DFT results

According to PBE, Ge2SiC (space group #25) (external pressure of 7.5 GPa) has a near-Fermi-level density of states (DOS, window half-width ≈ 0.4 eV) of 0.126 states/eV per atom.
According to PBEsol, rock-salt tin arsenide (space group #225) has an average volume per atom of 23.4 Å³/atom.
At the PBEsol level, PdNi (space group R-3m) (on the lattice of CoNi) shows a near-Fermi-level density of states (DOS, window half-width ≈ 0.2 eV) of 1.365 states/eV per atom, an average band velocity magnitude at E_F of 3.543 10⁵ m/s, an electron spin polarization in an energy window around E_F of -63.26 % and a largest atomic spin magnetic moment of 0.690 Bohr magnetons.
According to r2SCAN+rVV10, Li2MnCoP2 (space group #115) ((001) plane strained biaxially by -0.5%) has an average volume per atom of 13.1 Å³/atom.
Experiment gives MnBi (P63/mmc) at ambient pressure a volume of 24.50 Å³/atom (diffraction). According to PBEsol, manganese bismuth (space group #194) (external pressure of 1.5 GPa) has an average volume per atom of 21.2 Å³/atom.
At the PBE level, Ga2AlP2Sb (space group P3m1) shows a mass density of 4.089 g/cm3, a ⟨d_NN⟩ of 2.429 Å, an a of 4.059 Å, a cell length c of 9.964 Å and a mean bond length between the P site and its 4 nearest neighbours of 2.436 Å.
In the lab, NiO (R-3m) shows a bulk modulus of 170.99 GPa (trigonal, single crystal, 296 K, isothermal, Hill average, ultrasonic pulse). At the PBE level, NiO (space group R-3m) shows a bulk elastic modulus of 196 GPa.
At the r2SCAN+rVV10 level, γ-germanium telluride ((001) plane strained biaxially by +2%) shows a maximum first-shell Te–neighbour separation r_max of 3.328 Å and an ε_zz (z normal to the (001) plane) of -0.593 %.
At the PBE level, ordered Sc0.5Al1.5BN3 (space group #156) (external pressure of 8 GPa) shows a computed VBM–CBM gap of 2.49 eV.
According to MACE-MPA-0 (machine-learned potential), ordered W0.75Mo0.25Si2 (space group #12) ((001) plane strained biaxially by +1.5%) has a strain energy of 11.06 meV per atom and an average of the two in-plane principal stresses (tension taken as positive) of 8.519 GPa.
According to PBEsol, Ru7Co (space group P4/mmm) (+1.6% uniaxial strain along [001], other dimensions held) has a computed VBM–CBM gap of 0.00 eV.
According to MACE-MPA-0 (machine-learned potential), Li2PbHfSe4 (space group #25) (external pressure of 2 GPa) has an average volume per atom of 23.0 Å³/atom.
At the PBEsol level, NaYIr5Ag5 (space group #35) shows an average volume per atom of 18.3 Å³/atom.
At the PET-OMat-S (machine-learned potential) level, Au3Ag3Sn2 (space group #187) shows a ΔE_f of -0.06 eV atom⁻¹.
At the PBE level, GaAl2As2P (space group #8) (+1.2% uniaxial deformation along [100]) shows an average volume per atom of 22.8 Å³/atom.
According to PBE+D4, InGa3As4 (space group Cm) (Cm order with 46% unlike pairs) (remark: doubtful: it includes the strain energy of another functional's geometry) has a ΔE_f of -0.24 eV atom⁻¹.
According to PBEsol, ordered CsSn0.5Ge0.5Br3 (space group #123) ([100], [001] shear strain component = +2.25%) has a ⟨d_NN⟩ of 3.009 Å, a shortest Sn–X distance (X in the first shell) of 2.816 Å and a maximum first-shell Sn–neighbour separation r_max of 2.898 Å.
At the LDA level, ordered YIn1.5Ga0.5P3 (space group #25) (external pressure of 4 GPa) shows an average volume per atom of 19.3 Å³/atom.
At the r²SCAN level, hcp cadmium ((0001) plane strained biaxially by +2%) shows a min. optical phonon freq. at Γ (imag. as negative) of 37.10 1/cm.
At the PET-OMat-S+D3(BJ) (machine-learned potential) level, TiSn2S3Se3 (space group #156) shows a ΔE_f of -0.69 eV atom⁻¹.
Measurements on unstrained Fe2O3 (γ, spinel, Fd-3m) find a saturation moment per atom of 0.46 μB. At the PBEsol level, ferric oxide (space group #167) ((0001) plane strained biaxially by -1.5%) shows a net magnetic moment μ of 0.40 Bohr magnetons per atom.
According to PBE+D3(BJ), NbSn2Se6 (space group #12) has a near-Fermi-level density of states (DOS, window half-width ≈ 0.2 eV) of 0.264 states/eV per atom.
Experimentally, Ti (P63/mmc) has a volume of 17.64 Å³/atom (diffraction). At the PBEsol level, omega-phase titanium shows an average volume per atom of 16.4 Å³/atom.
According to PBEsol, Fe7Pt8Co (space group Cmmm) has an average volume per atom of 13.3 Å³/atom.